Simulation summary

According to r2SCAN+U with independent particles and HSE06's gap, Li5Cr3O8 [P1] (gap: HSE06, wavelength: 589, thickness: 500) has an independent-particle electronic dielectric constant of 5.84.
At the r²SCAN level, LaIr2GaSn [P4/nmm] shows a bulk elastic modulus of 140 GPa.
At the r²SCAN level, YbBeGe [P4/nmm] shows a shear modulus of 49 GPa and an elastic modulus (E) of 120 GPa.
At the r2SCAN+rVV10 level, CaEuSi2P4 [I-4] shows a calculated bandgap energy of 0.72 eV.
According to r2SCAN+rVV10, RbInBr4 [I41/a] has a calculated bandgap energy of 3.30 eV.
According to PBE, NaLa2RuO6 [P21/c] has an E_f of -2.37 eV per atom.
At the G0W0@HSE06 level, CrO2H [R-3m] (start: HSE06) shows a HSE06+G0W0 band gap of 5.58 eV, a minimum direct quasiparticle gap within a single spin channel (G_0W_0, HSE06 starting point) of 5.67 eV, an exchange splitting of the conduction band minimum from G0W0 on top of HSE06 of 0.00 eV and an exchange splitting of the valence band maximum from G0W0 on top of HSE06 of 0.00 eV. As measured, CrO2H (phase not stated) has an optical gap of 3.0 eV (n-type inner layer of passive film on Cr, pH 8.5 buffer, photocurrent spectroscopy).
At the a study of an altermagnet's splitting in HSE06 (with r2SCAN+U's k-mesh correction) level, ZnNi2O4 [Imma] (remark: from a coarse k-mesh) shows a mean altermagnetic spin-splitting energy calculated with the HSE06 hybrid functional of 0.048 eV.
According to r2SCAN+rVV10, Ca2Ni3O8 [R-3m] has an E_f of -1.71 eV per atom.
According to r²SCAN, Sr2Ni3Sb2O12 [C2/m] has an average volume per atom of 13.2 Å^3/atom.
At the r²SCAN level, ScRh3B [Pm-3m] shows a maximum local magnetic moment of 0.10 μB, a μ_0M_s of 0.05 T and an absolute value of the spin polarization at EF of 6 %.
At the r2SCAN+rVV10 level, PdTcCl6 [P-1] shows a net magnetic moment μ of 0.00 μB per atom.
At the r2SCAN+D4 level, SbSICl8 [C2/m] shows a mass per unit volume of 2.93 g/cc and a signed distance to the hull of all other phases (positive above) of 56 meV atom⁻¹.
According to r2SCAN+U, NaMnFeF6 [P321] has an E_f of -2.85 eV per atom.
According to r²SCAN, MnBe4Al [F-43m] has an E_f of -0.18 eV per atom.
According to PBE, SrCuSn2 [Cmcm] has a mass per unit volume of 6.17 g/cc, a signed distance to the hull of all other phases (positive above) of -11 meV atom⁻¹, an E_coh per atom of 3.29 eV per atom and a N(EF) of 0.37 per eV per atom.
At the r2SCANh level, LaMgBeH7 [Cm] shows an average volume per atom of 10.1 Å^3/atom.
According to r²SCAN, B2 TiOs has a mass per unit volume of 13.52 g/cc, a signed distance to the hull of all other phases (positive above) of -276 meV atom⁻¹, an E_coh per atom of 7.21 eV per atom and a N(EF) of 0.16 per eV per atom.
According to DD-r2SCANH with spin-orbit coupling, Sr2ScO3F [P4/nmm] has a calculated bandgap energy of 6.71 eV. Measurements on Sr2ScO3F (K2MgF4-type layered perovskite, I4/mmm) find a band gap of 5.38 eV (powder, diffuse reflectance spectroscopy).
According to HSE06, LiIn2SbO6 [Pmn21] has a calculated bandgap energy of 3.57 eV.
According to r2SCAN+rVV10, Y(CN2)I [Pmmn] has a net magnetic moment μ of 0.00 μB per atom.
At the r²SCAN level, CeIrPt2B [P4mm] shows a net magnetic moment μ of 0.00 μB per atom.
At the spin-polarised G0W0@HSE06 level, Ni(ClO4)2 [R-3] shows a HSE06+G0W0 offset of the lowest empty d level above the conduction band minimum of 0.00 eV.
At the r²SCAN level, MnOsIrGa [F-43m] shows a r²SCAN-calculated μ_0M_s of 0.00 T.